{"compound": "FeCoNi", "space_group": "Imm2", "method": "MACE-MPA-0 (machine-learned potential)", "B0 [GPa]": 172, "measured": "FeCoNi (alloy, Fm-3m): bulk modulus = 177 GPa (from single-crystal sound velocities)"}
{"compound": "InGaAl₄N₆", "space_group": "R3", "method": "PET-OMAD-S+D3(BJ) (machine-learned potential)", "B0 [GPa]": 188}
{"compound": "MgBi₂O₆", "space_group": "Pmn2₁", "method": "MACE-MPA-0 (machine-learned potential)", "B0 [GPa]": 83}
{"compound": "K₄Zn₃CdO₆", "space_group": "P1", "method": "MACE-MPA-0 (machine-learned potential)", "B0 [GPa]": 58}
{"compound": "Co3NiSi8", "space_group": "Pm-3m", "method": "DFT-PBE", "B0 [GPa]": 174}
{"compound": "TiWGe2Si2", "space_group": "F222", "method": "SevenNet-l3i5 (machine-learned potential)", "B0 [GPa]": 156}
{"compound": "NbMoV8Si6", "space_group": "I-42m", "method": "PET-MAD-S 1.6 (machine-learned potential)", "B0 [GPa]": 186}
{"compound": "B2 CoAl", "method": "DFT (r2SCAN)", "B0 [GPa]": 199, "measured": "bulk modulus = 162 GPa"}
{"compound": "NiAuCu₂In₂", "space_group": "P3m1", "method": "DFT-PBEsol", "B0 [GPa]": 137}
{"compound": "InGaS₃", "space_group": "R32", "method": "DFT-PBE", "B0 [GPa]": 76}
{"compound": "Ga₅Sb₂P₂As", "space_group": "Pm", "method": "PET-MAD-S 1.6 (machine-learned potential)", "B0 [GPa]": 61}
{"compound": "Ir₂PdZnB₂", "space_group": "Cc", "method": "PET-MAD-S 1.6 (machine-learned potential)", "B0 [GPa]": 216}